PBE+D3 run on Ga2TeS, sheet (remark: doubtful) finished: valence band maximum below the vacuum level = 4.83 eV
HSE06@PBE run on CaCl2 (Fm-3m), (111) surface, 15.3 Å film finished: valence band maximum below the vacuum level = 8.29 eV
PBE run on ilmenite zinc metastannate(0001) slab, 4.8 Å film finished: valence band maximum below the vacuum level = 6.74 eV
PBE run on GaInSb2(11-20) slab (P3m1), 4.5 Å film finished: valence band maximum below the vacuum level = 5.04 eV
LDA run on Al2GaAs3(1 0 0) slab (Imm2), 4.1 Å film finished: valence band maximum below the vacuum level = 5.59 eV
PBEsol run on M'-yttrium tantalate(0 1 0) slab (P2/c), 11.1 Å film finished: valence band maximum below the vacuum level = 7.40 eV
r2SCAN run on SnSiO4(0 1 0) slab (Cmmm), 9.7 Å film finished: valence band maximum below the vacuum level = 7.26 eV
PBE run on Ge3Si(11-20) slab (P3m1), 9.9 Å film, hydrogen-capped finished: valence band maximum below the vacuum level = 4.53 eV
MS2 run on Ga2TeSe, 2D form (remark: doubtful) finished: valence band maximum below the vacuum level = 5.66 eV
PBE+D3 run on Sr2PbO4-type cadmium stannate(0 1 0) slab, 5.0 Å film finished: valence band maximum below the vacuum level = 5.67 eV
PBE+D3 run on GeSiCSn(11-20) slab (P3m1), 3.7 Å film finished: valence band maximum below the vacuum level = 4.70 eV
LDA run on InBAs2(11-20) slab (R3m), 7.6 Å film finished: valence band maximum below the vacuum level = 4.96 eV
optB88-vdW run on Ge2STe(0 1 0) slab (Cm), 8.1 Å film finished: valence band maximum below the vacuum level = 5.18 eV
HSE06@PBE run on Sn3SiS8, neutral vacant S site (Va_S) (site 2 of 3) in a sheet, 24-atom cell (remark: doubtful) finished: valence band maximum below the vacuum level = 6.15 eV
HSE06@PBE run on MgO (magnesium oxide), (001)-oriented slab, about 8 Å thick, with Cd for the outermost Mg finished: valence band maximum below the vacuum level = 3.95 eV
PBEsol run on Bi2PdPtY2(11-20) slab (R3m), 4.7 Å film finished: valence band maximum below the vacuum level = 3.56 eV
PBEsol run on greenockite (cadmium sulfide), (11-20)-oriented surface, 6.2 Å film finished: valence band maximum below the vacuum level = 6.09 eV [expt.: CdS (P63mc): ionisation energy = 7.26 eV (photoemission)]
r²SCAN+D4 run on ZnMg3O4(11-20) slab (R-3m), 6.0 Å film finished: valence band maximum below the vacuum level = 5.02 eV
HSE06@PBE run on ZnMgO2, (001)-oriented slab, about 9 Å thick ({100} on the underlying cubic axes), with Sn for the outermost Zn finished: valence band maximum below the vacuum level = 5.77 eV
HSE06 run on 1T-SnSe2 (P-3m1), sheet, 1 layer finished: valence band maximum below the vacuum level = 6.50 eV
LDA run on GaSe, sheet finished: valence band maximum below the vacuum level = 5.51 eV
HSE06@PBE run on SnGeO4(0 1 0) slab (P2_12_12), 5.1 Å film finished: valence band maximum below the vacuum level = 8.76 eV
LDA run on wurtzite aluminum phosphide(10-10) slab, 6.7 Å film finished: valence band maximum below the vacuum level = 5.89 eV
LDA run on Zn2AsBr(11-20) slab (R3m), 6.1 Å film finished: valence band maximum below the vacuum level = 5.59 eV
HSE06@PBE run on WZ gallium arsenide(10-10) slab, 14.1 Å film finished: valence band maximum below the vacuum level = 5.24 eV [expt.: GaAs (F-43m): ionisation energy = 5.5 eV (photoemission threshold)]
PBEsol run on Ga3AsSb2(1 1 0) slab (Cmc2_1), 4.1 Å film finished: valence band maximum below the vacuum level = 5.30 eV
SCAN run on GaIn2As2Sb(0 1 0) slab (Imm2), 6.5 Å film finished: valence band maximum below the vacuum level = 4.68 eV
vdW-DF-C09 run on Mg2ZnO3 (C2/m), (001) surface, 17.0 Å film finished: valence band maximum below the vacuum level = 5.52 eV
rVV10 run on tetragonal hafnium oxide(1 0 0) slab, 7.2 Å film finished: valence band maximum below the vacuum level = 6.02 eV
HSE03 run on Tl2HF, 2D form (remark: doubtful) finished: valence band maximum below the vacuum level = 5.03 eV
r2SCAN run on AlTaO4 (aluminum tantalate) (Pbcn), (0 1 0)-oriented surface, 16.9 Å film finished: valence band maximum below the vacuum level = 7.35 eV
PBE+rVV10L run on rutile germanium dioxide(0 0 1) slab, 4.3 Å film finished: valence band maximum below the vacuum level = 6.86 eV